DFT results

MnTe (Fm-3m) was studied in PBEsol (remark: not the ground state), where its volume per atom equals 22.0 Å3/atom. Measurements on MnTe (P63/mmc) find a volume of 25.20 Å³/atom (diffraction).
Ba₂HfZrTe₆ (barium hafnium zirconium telluride) (P-3m1, trigonal) was studied in PBEsol, where its volume per atom equals 33.2 Å3/atom.
CoVSe₄ (cobalt vanadium selenide) (Cmmm, orthorhombic) (at 10 GPa) was studied in PET-MAD-S 1.6 (machine-learned potential), where its volume per atom equals 17.5 Å3/atom.
InAlN₂ (indium aluminum nitride) (P3m1, trigonal) ((0001)-plane biaxial strain: +0.5%) was studied in LAK, where its volume per atom equals 13.3 Å3/atom.
Within PBE, cubic sodium sulfide is found to have a volume per atom of 23.5 Å3/atom. In experiments on it, the volume is 23.39 Å³/atom (diffraction).
Within MACE-MPA-0 (machine-learned potential), CaLa₂CrO₆ (calcium lanthanum chromium oxide) (R-3, rhombohedral) is found to have a volume per atom of 13.6 Å3/atom.
Within BLYP, Pb₂SSe (R-3m, rhombohedral) (starting from the monoclinic Cm structure) is found to have a volume per atom of 31.0 Å3/atom.
Within CHGNet 0.3.0 (machine-learned potential), spinel CdCr2Se4 (Fd-3m) is found to have a volume per atom of 22.9 Å3/atom. As measured, it has a volume of 22.07 Å³/atom (diffraction).